compound  symmetry  system  theory  remark  result  experiment
seligmannite (CuPbAsS3)  -  neutral As-on-S antisite defect (site 4 of 4), 24-atom supercell, referenced to the pure elements  r²SCAN+rVV10  doubtful: it includes the strain energy of another functional's geometry  defect formation energy 1.65 eV  -
Ti2Rh4Ni2B  I4/mmm  V substituting for Ti, 1 in 8  r²SCAN  -  substitutional energy 1.58 eV  -
Ca4BiTe2Br(100)  I4/mmm  9.4-Å-thick slab  rev-vdW-DF2  -  CBM depth below vacuum 2.81 eV  -
ordered In0.125Ga0.625Al0.25P  Pm  neutral In-on-P antisite defect (site 6 of 8), 32-atom supercell, referenced to the pure elements  HSE  doubtful: it includes the strain energy of another functional's geometry  defect formation energy 4.15 eV  -
NiSi (nickel monosilicide)  Pmmn  Co replacing Si, 12.5% Co-doped  PBEsol+DMFT  -  maximum dynamically screened moment of a d shell in the paramagnetic state 0.615 μ_B; largest instantaneous d-shell moment m_inst 1.466 μ_B  -
CdZn2Te3  Imm2  -  GGA-PBEsol  -  conduction-band effective mass 0.07 m_e  -
HfTiSi  P31m  -  GGA-PBEsol  -  near-Fermi-level density of states (DOS, window half-width ≈ 0.4 eV) 0.654 states/eV per atom  -
Ti2AlN  P63/mmc  (10-10) surface, 7.7 Å film  r²SCAN  -  specific surface energy 2.71 J/m2  -
NaLiCuF6  P312  -  SevenNet-0 (machine-learned potential)  doubtful: the cell is unstable against strain in DFT  Voigt–Reuss–Hill shear modulus 12.96 GPa; modulus of elasticity (Hill average) 34.25 GPa; elastic stiffness coefficient c11 54.57 GPa; elastic stiffness coefficient c12 27.04 GPa; elastic stiffness coefficient c13 24.95 GPa; elastic stiffness coefficient c33 34.34 GPa  -
ordered Ge0.75Si0.25C  Pm  neutral C-on-Ge antisite defect (1-fold site), 32-site supercell  LAK  -  near-Fermi-level density of states (DOS, window half-width ≈ 0.4 eV) 0.202 states/eV per atom  -
TaW3S7Te  P3m1  Br substituting for S (site 4 of 7), 1 in 28  rVV10  -  near-Fermi-level density of states (DOS, window half-width ≈ 0.4 eV) 0.323 states/eV per atom  -
MnPd6Bi  P4/mmm  Ni substituting for Pd (next to 2 Bi, 2 Mn and 8 Pd), 1 in 24  HSEsol  -  near-Fermi-level density of states (DOS, window half-width ≈ 0.4 eV) 0.371 states/eV per atom; DOS spin polarization near E_F -7.26 %; total spin moment m_s of the cell 20.33 μ_B; maximum local spin moment 4.491 μ_B  -
Zr5VRu4(110)  P4/mmm  4.6-Å-thick slab  GGA-PBEsol  not the ground state; doubtful  near-Fermi-level density of states (DOS, window half-width ≈ 0.2 eV) 0.892 states/eV per atom  -
Fe7Co  Pmmm  Al substituting for Co, 1 in 4  GGA-PBEsol  -  substitutional energy -0.63 eV  -
orthorhombic platinum monogermanide(110)  -  4.7-Å-thick slab  r²SCAN  -  specific surface energy 1.20 J/m2  -
AuSnSb2(100)  Cmmm  8.8-Å-thick slab  WC  doubtful: it includes the strain energy of another functional's geometry  specific surface energy 0.52 J/m2  -
Cu5Al2Si  I4/mmm  (100) surface, 9.4 Å film  HSE  -  work function 4.52 eV  -
Sr5CaO6(010)  C2/m  10.8-Å-thick slab  LDA  doubtful: it includes the strain energy of another functional's geometry  specific surface energy 1.30 J/m2  -
Pd2Bi  Cmc21  -  PET-MAD-S 1.6 (machine-learned potential)  without LO-TO splitting  top zone-centre optical mode 169 cm-1  -
ScZnIn2  -  slab model of the (001) surface, ~7 Å slab cut parallel to {0001} of the hexagonal parent structure, with Hg occupying the outermost In sites  r²SCAN  doubtful  work function 3.97 eV  -
Sc5BiTe4  C2/m  Se substituting for Te (site 1 of 2), 1 in 12  GGA-PBEsol  -  substitutional energy -1.12 eV  -
ZnIn6GeN8  Pm  Al replacing In (site 6 of 6), 1 in every 12 substituted  PBE0  -  calculated largest gap near E_F 1.733 eV; calculated E_LUMO − E_HOMO 1.733 eV  -
FeCo2Ni4(11-20)  R3m  6.1-Å-thick slab  GGA-PBEsol  -  magnetic moment per atom 1.29 μB/atom  -
Na3Ca2TaO6(001)  Fddd  9.8-Å-thick slab  r²SCAN  -  CBM depth below vacuum 0.73 eV  -
Cd2Mg5ZnTe8  Amm2  -  optB88-vdW  doubtful: it includes the strain energy of another functional's geometry  heat of formation -0.73 eV atom⁻¹  -
Sn3SiSe5O3  C2  -  HSE  doubtful: it includes the strain energy of another functional's geometry  heat of formation -0.44 eV atom⁻¹  -
Y6In2NO  Fm-3m  neutral Y vacancy, 40-atom cell  r²SCAN  -  mean outward NN displacement Δr around the defect 0.094 Å; greatest distance moved by any host atom 0.135 Å  -
Sb2Se3 (antimony selenide)  C2/m  -  rev-vdW-DF2  -  bulk modulus B 39 GPa  Sb2Se3 (Pnma): bulk modulus 30 GPa (powder, pressure-volume equation of state)
CaSnO3  R-3  (10-11) surface, 13.6 Å film  SevenNet-0 (machine-learned potential)  -  specific surface energy 1.22 J/m2  -
NbCu2Al  P4/mmm  -  GGA-PBEsol  -  cell volume per atom 13.6 Å^3/atom  -
Rh3Al4(10-11)  R-3m  10.7-Å-thick slab  HSE  -  calculated electronic band gap 0.00 eV  -
LiSrP  Pnma  -  GGA-PBEsol  -  bulk modulus B 46 GPa  -